Computed values

tetragonal lead monoxide
functional: r2SCAN+rVV10
volume per atom: 20 Å³/atom
observed: volume = 19.88 Å³/atom (300 K, diffraction)

CdCl2, sheet
functional: PBEsol
remark: without LO-TO splitting
maximum zone-center phonon frequency (no LO-TO splitting): 233 1/cm

Ba2CrReO6 in Fm-3m
functional: SevenNet-l3i5 (machine-learned potential)
volume per atom: 13 Å³/atom

zinc silicon nitride in P-6m2
functional: r2SCAN
volume per atom: 12 Å³/atom